Simulation summary

r²SCAN+rVV10 predicts that PtCoNiSi6 in Imm2 has a DOS within ~0.2 eV of E_F of 0.136 states/eV per atom.
DFT-LDA gives Zr3Se2 in I4/mmm (at 3 GPa) a DOS within ~0.2 eV of E_F of 0.484 states/eV per atom.
DFT-LDA gives PdInSb4 in P4/mmm a DOS within ~0.2 eV of E_F of 0.449 states/eV per atom.
MS0 predicts that TiMnPdCd in Pmmm (remark: doubtful) has a DOS within ~0.2 eV of E_F of 0.695 states/eV per atom, a mean magnitude of the group velocity on the Fermi surface of 3.629 10⁵ m/s, a spin polarization near E_F of -18.55 % and a largest local spin magnetic moment μ_spin of 3.290 μ_B.
r2SCAN meta-GGA predicts that Ca2FeMoO6 in Fm-3m has a DOS within ~0.2 eV of E_F of 0.162 states/eV per atom, a spin polarization near E_F of -100 % and a largest local spin magnetic moment μ_spin of 3.929 μ_B. In experiments on Ca2FeMoO6 (P21/c), the ordered moment is 4 μB (for Fe, neutron diffraction).
OFR2 predicts that Co2NiRuAl4 in Pmm2 has a DOS within ~0.2 eV of E_F of 0.311 states/eV per atom, a spin polarization near E_F of 25.23 % and a largest local spin magnetic moment μ_spin of 0.331 μ_B.
rMS-RPBEl gives SrTiNiAs2 in I-4m2 a DOS within ~0.2 eV of E_F of 0.191 states/eV per atom.
GGA-PBEsol gives Ba2PtNiSb2 in P-6m2 a DOS within ~0.2 eV of E_F of 0.925 states/eV per atom, a spin polarization near E_F of -10.70 %, a shear modulus (VRH average) of 24.35 GPa, a Hill Young's modulus E_H of 64.50 GPa, a C11 of 114.7 GPa and a C12 of 74.52 GPa.
DFT-LDA predicts that B27 TiSi has a DOS within ~0.2 eV of E_F of 0.318 states/eV per atom.
GGA-PBEsol gives YNiAl4Sn2 in R-3m a DOS within ~0.2 eV of E_F of 0.221 states/eV per atom, a shear modulus (VRH average) of 42.14 GPa, a Hill Young's modulus E_H of 107.5 GPa, a C11 of 141.1 GPa, a C12 of 54.42 GPa and a C13 of 50.67 GPa.
HSEsol gives Al3AsSb2 in Cm a DOS within ~0.2 eV of E_F of 0.407 states/eV per atom.
AM05 gives tetragonal Sr2CoOsO6 a DOS within ~0.2 eV of E_F of 0.810 states/eV per atom, a spin polarization near E_F of 16.14 % and a largest local spin magnetic moment μ_spin of 2.573 μ_B.
r2SCAN meta-GGA gives La3Li2Sn2 in Immm (+1.2% biaxial strain in the (001) plane) a DOS within ~0.2 eV of E_F of 0.882 states/eV per atom, an E_strained − E_unstrained of 1.773 meV per atom and an average in-plane normal stress (+ tensile, − compressive) of 0.947 GPa.
rSCAN predicts that IrNi4CuAl4 in Cm (+3% biaxial strain in the (100) plane) has a DOS within ~0.2 eV of E_F of 0.481 states/eV per atom.
GGA-PBEsol gives SmScSi in I4/mmm a DOS within ~0.2 eV of E_F of 4.100 states/eV per atom, a spin polarization near E_F of 91.17 % and a largest local spin magnetic moment μ_spin of 5.472 μ_B.
vdW-DF-C09 gives TiRu2Pt in P4/mmm a DOS within ~0.2 eV of E_F of 1.018 states/eV per atom and a mean magnitude of the group velocity on the Fermi surface of 4.119 10⁵ m/s.
LDA+SOC gives UPt2P2 in P4/nmm a DOS within ~0.2 eV of E_F of 1.516 states/eV per atom, a largest local spin magnetic moment μ_spin of 1.684 μ_B and a maximum absolute m_orb over all atomic sites of 2.951 μ_B.
GGA-PBEsol predicts that Ca2Au4Zn3Ga in P-4m2 (-4.5% uniaxial strain along [110], other dimensions held) (remark: doubtful) has a DOS within ~0.2 eV of E_F of 0.402 states/eV per atom.
HSE06 hybrid DFT gives La6CoSn2 in P-62m (+0.75% biaxial strain in the (0001) plane) a DOS within ~0.2 eV of E_F of 1.013 states/eV per atom, an E_strained − E_unstrained of 0.769 meV per atom and an average in-plane normal stress (+ tensile, − compressive) of 0.570 GPa.
HSE06 hybrid DFT gives CrIr7 in Fm-3m a DOS within ~0.2 eV of E_F of 0.669 states/eV per atom, a spin polarization near E_F of 5.83 %, a shear modulus (VRH average) of 248.7 GPa, a Hill Young's modulus E_H of 604.5 GPa, a C11 of 606.3 GPa and a C12 of 227.3 GPa.
BLYP predicts that Cu6Sn2BiSb in P-6m2 (remark: doubtful: the k-mesh, or the interpolation on it, may be too coarse) has a DOS within ~0.2 eV of E_F of 0.316 states/eV per atom.
r2SCAN meta-GGA gives Bi2RuFeO6 in Cm a DOS within ~0.2 eV of E_F of 0.280 states/eV per atom, a spin polarization near E_F of -99.81 % and a largest local spin magnetic moment μ_spin of 4.049 μ_B.
r2SCAN meta-GGA predicts that Ta2Si in I4/mcm (+1.6% uniaxial strain along [100]) has a DOS within ~0.2 eV of E_F of 0.497 states/eV per atom, an E_strained − E_unstrained of 3.149 meV per atom and a stress along the uniaxial loading direction (positive for tension) of 3.998 GPa.
r2SCAN meta-GGA predicts that Ag2Zn3Tl3 in R32 has a DOS within ~0.2 eV of E_F of 0.352 states/eV per atom.
GGA-PBEsol predicts that ordered ScAs0.5Sb0.5 in R-3m (+0.75% biaxial strain in the (10-10) plane) has a DOS within ~0.2 eV of E_F of 0.203 states/eV per atom, a mean magnitude of the group velocity on the Fermi surface of 6.565 10⁵ m/s, an E_strained − E_unstrained of 1.018 meV per atom and an average in-plane normal stress (+ tensile, − compressive) of 0.998 GPa.
GGA-PBEsol predicts that DyFe3B2 in P6/mmm (+6.75% shear strain between [11-20] and [0001]) has a DOS within ~0.2 eV of E_F of 1.419 states/eV per atom, a spin polarization near E_F of -60.59 %, a largest local spin magnetic moment μ_spin of 4.787 μ_B, an E_strained − E_unstrained of 21.64 meV per atom and a τ_shear of 9.548 GPa.
GAM predicts that Ti4Mg3 in I4/mmm has a DOS within ~0.2 eV of E_F of 0.614 states/eV per atom.
MS1 predicts that MgSc2N in P63/mmc (+3% biaxial strain in the (0001) plane) has a DOS within ~0.2 eV of E_F of 0.902 states/eV per atom.
optB88-vdW predicts that Pb3CGe2 in Imm2 (at 6 GPa) has a DOS within ~0.2 eV of E_F of 0.151 states/eV per atom.
rMGGAC predicts that SrAg2Ga3 in P6/mmm has a DOS within ~0.2 eV of E_F of 0.265 states/eV per atom.
TM gives NbWRu2Co2 in Imm2 a DOS within ~0.2 eV of E_F of 1.209 states/eV per atom, a spin polarization near E_F of -10.19 % and a largest local spin magnetic moment μ_spin of 1.260 μ_B.
DFT-LDA gives V3FeAl2C2 in P3m1 (+2% biaxial strain in the (0001) plane) a DOS within ~0.2 eV of E_F of 0.540 states/eV per atom, a spin polarization near E_F of -20.21 % and a largest local spin magnetic moment μ_spin of 1.463 μ_B.